formula & space group & system & functional & remark & result & expt. \\
\hline
Zr2HI6 & Amm2 & - & optB86b-vdW & - & net moment 0.00 μB per atom & - \\
AgP2 & P21/c & - & the Wannier-Mott model (on r²SCAN's masses and permittivity) & - & radius of the exciton by the Wannier-Mott model 34.0 Å; binding energy of the exciton by the Wannier-Mott model 0.017 eV & - \\
KBaTeBr & R3m & - & DFT-r2SCAN & - & calculated least direct gap 2.16 eV & - \\
YBiMoO6 & Pca21 & - & DFT-r2SCAN & - & electronic permittivity 4.89; lowest optical vibration at Γ 46 cm⁻¹; highest vibration at Γ, with the longitudinal shift 910 cm⁻¹; mean frequency of the polar vibrations 104 cm⁻¹ & - \\
Hf$_2$Ge & I4/mcm & - & DFT-r2SCAN & - & net moment 0.00 μB per atom & - \\
LiHg$_2$ScO$_4$ & C2/m & - & DFT-r2SCAN & - & net moment 0.00 μB per atom & - \\
CdZrTeO$_6$ & P312 & - & DFT-r2SCAN & - & energy of formation -1.98 eV per atom & - \\
Zr2PTe2 & R-3m & - & DFT-r2SCAN & - & share of sunlight that a flat surface absorbs 58 %; plasmonic quality −ε1/ε2 at 633 nm 0.00; reflectance at 633 nm 37 %; transmittance of daylight through a film 10 nm thick 31 %; contrast of the reflectance between polarisations at 633 nm 15 points; ratio of the second-greatest to the greatest of the three principal plasma energies 1 & - \\
ottemannite ditin trisulfide & Pnma & - & DFT-r2SCAN & - & mean electron mass 0.57 electron masses & - \\
Na3AlF6 & R3 & - & DFT-PBEsol & - & energy of formation -3.12 eV per atom & Na3AlF6 (P21/c): formation enthalpy = -3312 kJ/mol (298 K, Kubaschewski's thermochemical tables) \\
CsAg$_2$VO$_4$ & I-42m & - & DFT-r2SCAN & - & calculated band gap 1.97 eV & - \\
KScSn & F-43m & temperature: 300, grain: 50 & Boltzmann equation in PET-MAD, on a structure that the potential relaxed and DFT didn't & - & mean lattice thermal conductivity at 300 K by the Boltzmann equation in a learned potential 1.05 W/(m K); lattice thermal conductivity in its best direction at 300 K by the Boltzmann equation in a learned potential 1.05 W/(m K); lattice thermal conductivity in its worst direction at 300 K by the Boltzmann equation in a learned potential 1.05 W/(m K); ratio of the best direction's lattice thermal conductivity to the worst's at 300 K by the Boltzmann equation in a learned potential 1.00; mean lattice thermal conductivity with one isotope of each element at 300 K by the Boltzmann equation in a learned potential 1.06 W/(m K); mean width of the phonons, as a share of their frequency, at 300 K by the Boltzmann equation in a learned potential 7.9 % & - \\
Cs$_2$CaGeCl$_6$ & Fm-3m & - & r²SCAN+rVV10 & - & net moment 0.00 μB per atom & - \\
YPd$_2$Si$_2$ & I4/mmm & - & DFT-PBEsol & - & net moment 0.00 μB per atom & - \\
VNi$_4$P$_{16}$ & C2/c & - & DFT-r2SCAN & - & density 4.33 g/cm³; energy above competing phases 12 meV/atom; cohesive energy 4.04 eV/atom; states at Fermi level 0.31 per eV per atom & - \\
KHfTiN$_3$ & I4mm & - & DFT-r2SCAN & - & electron mass in the lightest direction 0.25 mₑ; electron mass in the heaviest direction 22.86 mₑ; density-of-states mass of the electrons 0.90 mₑ; electrons' distance to the next band at their edge 2.91 eV; electrons' least distance to the next band, among the states near their edge 2.62 eV; hole mass in the lightest direction 0.52 mₑ & - \\
ordered ScBr$_{1.5}$Cl$_{1.5}$ & R3 & - & r²SCAN+D4 & - & energy of formation -2.23 eV per atom & - \\
SrSnH$_6$ & R-3m & - & DFT-r2SCAN & - & net moment 0.00 μB per atom & - \\
TcNiIr & Cmcm & - & DFT-r2SCAN & - & net moment 0.00 μB per atom & - \\
LiCo3O4 & Cmmm & - & r²SCAN+U & - & magnetisation 0.63 T; lead of parallel spins over the best other order -49 meV per magnetic atom & - \\
LaB$_2$N$_3$ & P6$_3$/mcm & - & DFT-r2SCAN & - & density 4.85 g/cm³; energy above competing phases 39 meV/atom; cohesive energy 6.58 eV/atom & - \\
K$_2$UO$_4$ (potassium monouranate) & Pbam & - & DFT-r2SCAN & - & calculated band gap 2.27 eV & - \\
Ba$_2$CaUO$_6$ & P2$_1$/c & - & DFT-r2SCAN & - & net moment 0.00 μB per atom & - \\
GaSnO(BO3) & Pnma & - & r²SCAN+rVV10 & - & energy of formation -2.14 eV per atom & - \\
GaGeSiP & R3m & - & DFT-r2SCAN & - & static permittivity 12.5 & - \\
AgSeS & Pmn2$_1$ & - & DFT-r2SCAN & - & energy of formation -0.07 eV per atom & - \\
MoMn2P12 & C2/c & - & DFT-r2SCAN & without LO-TO splitting & top optical phonon 530 cm⁻¹ & - \\
AsSI (arsenic sulfoiodide) & Pna2$_1$ & - & r²SCAN+rVV10 & - & calculated Kane energy of the transition across the least direct gap 0.08 eV; calculated height of the onset of absorption above the band gap 0.05 eV & - \\
Mg$_2$Al$_2$Se$_5$ & P-3m1 & - & DFT-HSE06 & - & calculated band gap 2.12 eV & - \\
Na$_3$VO$_2$F$_4$ & P1 & - & DFT-HSE06 & - & calculated band gap 4.89 eV & - \\
MnPu2N3 & Immm & - & DFT-r2SCAN & - & density 12.28 g/cm³; energy above competing phases -107 meV/atom; cohesive energy 5.38 eV/atom; states at Fermi level 0.49 per eV per atom & - \\
Dy2Pd4InBi & P4/mmm & - & DFT-r2SCAN & - & density 11.29 g/cm³; energy above competing phases 91 meV/atom; states at Fermi level 0.38 per eV per atom & - \\